Computed values

rock-salt titanium monocarbide by HSEsol -> volume 9.8 Å³ per atom [measured: volume = 10.13 Å³/atom (diffraction)]
NaInTe₂O₆ in Pbca, orthorhombic by PBE -> volume 15.8 Å³ per atom [measured: volume = 14.96 Å³/atom (298 K, diffraction)]
Li3Al2 in R-3m by SCAN -> volume 16.1 Å³ per atom
GaGd₄SbS₉ in Aea2, orthorhombic by vdW-DF3-opt2 -> volume 22.0 Å³ per atom [measured: volume = 22.16 Å³/atom (293 K, diffraction)]
FeB-type NiY by vdW-DF3-opt2 -> volume 19.6 Å³ per atom [measured: volume = 20.34 Å³/atom (diffraction)]
rhombohedral samarium by HSEsol -> volume 33.2 Å³ per atom [measured: volume = 33.12 Å³/atom (diffraction)]
otavite (CdCO3) in R-3c by r2SCAN -> volume 11.5 Å³ per atom [measured: volume = 11.39 Å³/atom (diffraction)]
rock-salt lanthanum monosulfide by vdW-DF2 -> volume 27.5 Å³ per atom [measured: volume = 25.08 Å³/atom (diffraction)]
B2 CdTm by HSE06 -> volume 25.1 Å³ per atom [measured: volume = 24.21 Å³/atom (diffraction)]
chalcopyrite-type zinc silicon phosphide, r²SCAN-relaxed geometry by AFQMC (remark: in a supercell of 8 atoms, carried to the infinite crystal by the RPA) -> volume 19.0 Å³ per atom
lawsonite (CaAl₂Si₂O₇(OH)₂·H₂O) in Cmcm, orthorhombic by optB86b-vdW -> volume 9.0 Å³ per atom [measured: volume = 8.88 Å³/atom (295 K, diffraction)]
Ti₂Na₂As₂O in I4/mmm, tetragonal by SCAN -> volume 17.8 Å³ per atom
L12 SnPd₃ by MS2 -> volume 15.9 Å³ per atom [measured: volume = 15.71 Å³/atom (diffraction)]
skutterudite Ru₄LaP₁₂ by PBE -> volume 15.7 Å³ per atom
Hg₃Se₂Br₂ in C2/m, monoclinic by HSEsol -> volume 29.1 Å³ per atom [measured: volume = 28.79 Å³/atom (diffraction)]
Al₅Co₂ in P6₃/mmc, hexagonal by HSE06 -> volume 13.4 Å³ per atom [measured: volume = 13.67 Å³/atom (diffraction)]
dimorphite (tetraarsenic trisulfide) by HSE06+D3 -> volume 24.3 Å³ per atom [measured: volume = 26.28 Å³/atom (diffraction)]
AuCu3-type Pd₃Lu by vdW-DF2 -> volume 18.7 Å³ per atom [measured: volume = 16.35 Å³/atom (diffraction)]
CsCl-type RuSc by LDA -> volume 15.4 Å³ per atom [measured: volume = 16.43 Å³/atom (diffraction)]
Cs2Hg6S7 in P42nm by revPBE+D3 -> volume 27.5 Å³ per atom [measured: volume = 27.62 Å³/atom (215 K, diffraction)]
Na₆Si₃OS₈ in P2₁/c, monoclinic by HSEsol -> volume 21.6 Å³ per atom
Cd12Ge17B8O58 in P-4 by AM05 -> volume 11.2 Å³ per atom [measured: volume = 11.02 Å³/atom (293 K, diffraction)]
Ba3V2O8 in R-3m by PBEsol -> volume 15.5 Å³ per atom [measured: volume = 15.70 Å³/atom (diffraction)]
EuB₆ (europium hexaboride) in Pm3̄m, cubic by RPBE -> volume 10.5 Å³ per atom [measured: volume = 10.51 Å³/atom (diffraction)]